With DFT (PBEsol), we obtain for LiCuPbN2 (space group P-4m2) (at 4 gigapascals) a lattice constant a of 3.705 Å, a lattice constant c of 4.492 Å, a density of 8.231 g/cm³, a mean distance to the nearest neighbour of 2.155 Å, a shortest distance from Li to its first shell of neighbours of 2.241 Å and a longest distance from Li to its first shell of neighbours of 2.246 Å.
Calculations on a nanosheet of GeSe2 with r2SCAN meta-GGA yield an electron affinity of 5.7 eV.
Calculations on Se (space group P3121) (under biaxial strain of +4.5% in the (0001) plane) with PBE+D3(BJ) yield a lattice constant a of 4.244 Å, a lattice constant c of 5.022 Å, a density of 5.023 g/cm³, a mean distance to the nearest neighbour of 2.423 Å, a shortest distance from Se to its first shell of neighbours of 2.423 Å and a longest distance from Se to its first shell of neighbours of 2.423 Å. As measured, unstrained Se (grey hexagonal, P3121) has a = 4.366, c = 4.959 Å. As measured, unstrained Se (hexagonal-rhombohedral, gray, P3121) has a density of 4.8 g/cm³.
Calculations on a sheet of ZrSe2 with PET-OMAD-S (machine-learned potential) yield a lowest optical phonon at the zone centre (negative if imaginary) of 110.9 cm⁻¹.
With DFT (PBEsol), we obtain for Li2PdIn (space group F-43m) a density of states within about 0.2 eV of the Fermi level of 0.366 states/eV per atom, a mean Fermi velocity of 8.963 10⁵ m/s, a Drude plasma energy (mean over directions) of 7.234 eV and a resistivity times mean free path, ρλ (mean over directions) of 8.914 10⁻¹⁶ Ω m².
Calculations on Cu (space group Fd-3m) with DFT (PBEsol) yield a volume of 12 Å³ per atom. Experiment gives Cu (Fm-3m) a volume of 11.81 Å³/atom (diffraction).
Calculations on Ta3VO10 (space group Pm) (at 12 gigapascals) with HSE06 hybrid DFT yield a computed band gap of 2.6 eV.
Calculations on BaPb (space group Cmcm) (under biaxial strain of +0.8% in the (001) plane) with MACE-MPA-0 (machine-learned potential) yield an energy relative to the unstrained cell of 0.840 meV/atom and a mean in-plane stress, positive in tension of 0.390 GPa.
Calculations on CsCu4Se3 (space group P4/mmm) with r2SCAN meta-GGA (remark: doubtful: it includes the strain energy of another functional's geometry) yield an energy of formation of -0.4 eV per atom.
With DFT (PBE), we obtain for Li2TaVO6 (space group R-3) an energy of formation of -2.4 eV per atom.
With DFT (PBE), we obtain for SrPbHfTiO6 (space group Pmmm) an energy of formation of -2.8 eV per atom.
Calculations on MgSnO3 (space group R32) with PBE+D3 yield a computed smallest direct gap of 2.173 eV.
Calculations on Pt3Hg (space group Pm-3m) (+0.8% biaxial strain in the (111) plane) with r2SCAN meta-GGA yield a lattice constant a of 4.046 Å, a density of 19.71 g/cm³, a mean distance to the nearest neighbour of 2.842 Å, a shortest distance from Pt to its first shell of neighbours of 2.842 Å, a longest distance from Pt to its first shell of neighbours of 2.879 Å and a strain normal to the (111) plane of -1.160 %.
Calculations on Mo3ReS4Se4 (space group P3m1) (-2.25% biaxial strain in the (0001) plane) with PBE+D3(BJ) yield a net moment of 0.0 μB per atom.
Calculations on ZnTe (space group F-43m) (+1% biaxial strain in the (001) plane) with PET-OMat-S (machine-learned potential) yield an energy relative to the unstrained cell of 0.847 meV/atom and a mean in-plane stress, positive in tension of 0.460 GPa.
With DFT (PBEsol), we obtain for ordered Ta0.5Nb0.5Co3 (space group P4/mmm) an energy of formation of -0.2 eV per atom.